With DFT-r2SCAN, we obtain for HgTl2SiS4 [I-42m] a formation energy from the elements of -0.56 eV atom⁻¹. Calculations on VCu2RbS4 [Ama2] with DFT-r2SCAN yield an atomic volume of 22.9 A^3/atom. As measured, it has a volume of 22.71 Å³/atom (293 K, diffraction). With r²SCAN+D4, we obtain for Bi2SeS2 [Pnma] a bulk modulus K of 33 GPa. Calculations on a Ti2Y2Si2O11(010) slab [P21/c] with DFT-r2SCAN yield an E_surf of 1.05 J m⁻². Calculations on a Nb3Y6C8(2-1-11) slab [P-31m] with DFT-r2SCAN yield an E_surf of 1.01 J m⁻². Calculations on an Al4GaTi2Ge(31-2) slab [C2/m] with DFT-PBEsol yield an E_surf of 1.52 J m⁻². With a search for surface states (r²SCAN), we obtain for Ga2Mg3BaGe2O10Cl2 [P-1] a calculated band gap narrowing due to unoccupied surface states of 0.07 eV, a calculated extent of occupied surface states into the band gap of 0.02 eV and a calculated total in-gap energy width of surface states of 0.09 eV. Calculations on V12Ag11O36 [C2] with r²SCAN+U yield an atomic volume of 14.5 A^3/atom. Calculations on Hf2Hg [P63/mmc] with DFT-r2SCAN yield an atomic volume of 22.0 A^3/atom. Calculations on SrRuIn4 [Pmma] with DFT-r2SCAN yield a magnetic moment of 0.00 μ_B/atom. Calculations on PdPtHg2Bi2 [P-1] with r²SCAN+rVV10 yield a calculated density of 13.62 g/cm^3, an energy relative to competing phases of 66 meV atom⁻¹, an E_coh of 3.02 eV atom⁻¹ and a DOS at the Fermi level of 0.33 per eV per atom. Calculations on Al2Os2FeTi [P-3m1] with DFT-r2SCAN yield a formation energy from the elements of -0.51 eV atom⁻¹. With band alignment in G0W0 (on r²SCAN's bands), we obtain for the (112) surface of PbCr2Sn3O8(PO4)4 [P1] a G0W0 ionization potential of 10.00 eV and a G0W0 electron affinity of the most stable surface of 5.22 eV. Calculations on Sn2Sr2BaO7 [P42/mnm] with DFT-r2SCAN yield an atomic volume of 14.6 A^3/atom. Calculations on the (301) surface of Li2PrBO4 [I-42m] with DFT-r2SCAN yield an E_surf of 0.97 J m⁻². Calculations on Ta3In2S6 [P321] with DFT-r2SCAN yield a formation energy from the elements of -1.07 eV atom⁻¹. With G₀W₀@r²SCAN, we obtain for P4O6 [Cmcm] a minimum direct G0W0 band gap (r2SCAN starting point) of 7.37 eV and a minimum direct gap minus fundamental gap from G0W0 on top of r2SCAN of 0.00 eV. Calculations on PdNaSi [P4/nmm] with DFT-r2SCAN yield a bulk modulus K of 48 GPa. Calculations on Ti5Ba2O7N2 [Fmm2] with DFT-r2SCAN yield a magnetic moment of 0.00 μ_B/atom. Calculations on Os2TaAl [Fm-3m] with derived from r²SCAN, and from the RPA on the lowest face (on RPBE's orbitals, with r²SCAN's relaxation) yield a RPA-based ideal brittle fracture toughness KG of 1.68 MPa √m. Calculations on AlFeCa2O5 [Pmc21] with r²SCAN+U yield an atomic volume of 11.6 A^3/atom. Calculations on a FeB(112) slab [I41/amd] (slab: large) with learned potential, on a structure that it relaxed and DFT didn't yield a ΔE_O* (MLFF energy and relaxation, not DFT-relaxed) of -0.51 eV. With DFT-r2SCAN, we obtain for BaB2C5H2 [C2/m] an atomic volume of 13.9 A^3/atom. Calculations on CaSiS3 [C2/c] with r²SCAN+rVV10 yield a bulk modulus K of 49 GPa.